DFT results

DFT (PBE) run on cubic MgNi2Sn(110) surface (space group Fm-3m), 8.7 Å slab finished: theoretical bandgap = 0.0 eV
PBE0@PBE run on GeSi5 (space group Imm2), (010) surface, 5.8 Å film, hydrogen-capped finished: theoretical bandgap = 2.8 eV
DFT (PBEsol) run on tetragonal CdAs2 (space group I4_122) finished: theoretical bandgap = 0.3 eV; vs expt.: band gap 1.0 eV (approximate value, crystalline)
GLLB-SC run on massicot (PbO), 2D sheet, 1L nanosheet finished: theoretical bandgap = 4.9 eV; vs expt.: bulk PbO (massicot, Pbcm): band gap 2.8 eV
LDA (VWN) run on β-InSe finished: theoretical bandgap = 0.2 eV; vs expt.: band gap 1.34 eV (single crystal, 17 K, optical absorption edge)
HSE06@PBE run on MgZn3O4 (space group P3m1) finished: theoretical bandgap = 3.0 eV; vs expt.: MgZn3O4 (alloy, P63mc): band gap 3.83 eV (film, optical absorption)
r2SCAN meta-GGA run on Cu4Al3 (space group R-3m) finished: theoretical bandgap = 0.0 eV; vs expt.: Cu4Al3 (monoclinic): band gap 0 eV (metallic, no gap)
RPBE run on tetragonal InGaTe5(100) surface (space group I-4), 11.9 Å slab finished: theoretical bandgap = 1.0 eV
DFT (PBE) run on BaNbMnAs2 (space group I-4m2), (100) surface, 6.0 Å film finished: theoretical bandgap = 0.0 eV
HSE06@PBE run on orthorhombic Al6P5Sb (space group Pmm2) finished: theoretical bandgap = 1.1 eV
DFT (PBEsol) run on cubic NbO(110) surface (space group Pm-3m), 16.8 Å slab finished: theoretical bandgap = 0.0 eV; vs expt.: bulk NbO (Pm-3m): band gap 0 eV (a metal, no gap)
r2SCAN meta-GGA run on Pd (space group Fm-3m), (111) surface, 9.1 Å film finished: theoretical bandgap = 0.0 eV; vs expt.: bulk Pd (Fm-3m): band gap 0 eV (a metal, no gap)
HSE06 hybrid DFT run on rhombohedral GeSb2Se2Te2 (space group R3m) finished: theoretical bandgap = 0.2 eV
HSE03 run on trigonal CdZn5Se6 (space group P3m1) finished: theoretical bandgap = 2.0 eV; vs expt.: CdZn5Se6 (alloy, F-43m): band gap 2.43 eV (295 K, free-exciton photoluminescence)
PBE+D3 run on AlB3N4, 2D sheet finished: theoretical bandgap = 4.5 eV
HSE06 hybrid DFT run on Na3Cl2I (space group P-3m1), (11-20) surface, 8.5 Å film finished: theoretical bandgap = 4.4 eV
DFT-LDA run on Ag6SbAsO8 (space group P23) finished: theoretical bandgap = 0.0 eV
HSE06@PBE run on InAlO3 (space group R3c), (11-20) surface, 5.2 Å film finished: theoretical bandgap = 3.1 eV
rev-vdW-DF2 run on hexagonal BN (space group P-6m2), 2D sheet, 2 monolayers (remark: doubtful: differences from other cells or methods may come from unequal k-meshes, smearings or other settings) finished: theoretical bandgap = 4.4 eV; vs expt.: BN (P-6m2): optical gap 6.1 eV (film, 1 layer, 10 K, deep-UV reflectance and photoluminescence)
r2SCAN+rVV10 run on orthorhombic IrNiGeSi (space group Pmm2) finished: theoretical bandgap = 0.0 eV
HSE06 hybrid DFT run on rhombohedral Al4C3(11-20) surface (space group R-3m), 8.4 Å slab finished: theoretical bandgap = 1.7 eV; vs expt.: bulk Al4C3 (R-3m): band gap 2.3 eV (single crystal, optical absorption)
HSE06@PBE run on 3C-SiC finished: theoretical bandgap = 2.3 eV; vs expt.: band gap 2.2 eV (3C, 298 K)
vdW-DF-cx run on cubic GaN finished: theoretical bandgap = 1.5 eV; vs expt.: band gap 3.23 eV (β, 300 K, direct)
HSE06@PBE run on orthorhombic GeAsSe (space group Pnna), 2D sheet, 2 monolayers finished: theoretical bandgap = 2.6 eV